DFT results

L12 Ni3Fe by PBE => volume 11.1 Å³ per atom [observed: volume 11.14 Å³/atom (diffraction)]
B1 silicon carbide by non-SCC DFTB (tight binding) => volume 11.4 Å³ per atom [observed: SiC (R3m): volume 10.35 Å³/atom (diffraction)]
LaYGa2O6 [I-42m] by PBEsol => volume 11.3 Å³ per atom
Mo3ReSe8 [Pmm2] by LDA => volume 19.4 Å³ per atom
NbWO5 [Amm2], +1.2% biaxial strain in the (001) plane by PBE => volume 14.0 Å³ per atom
CuAu-I ordered In0.5Ga0.5As [P-4m2] by rev-vdW-DF2 => volume 26.7 Å³ per atom
lithium aluminum telluride [R3m] by r2SCAN => volume 29.9 Å³ per atom
monoclinic hafnium dioxide, -3% uniaxial strain along [001] by PBEsol => volume 11.1 Å³ per atom [observed: unstrained HfO2 (P21/c): volume 11.53 Å³/atom (diffraction)]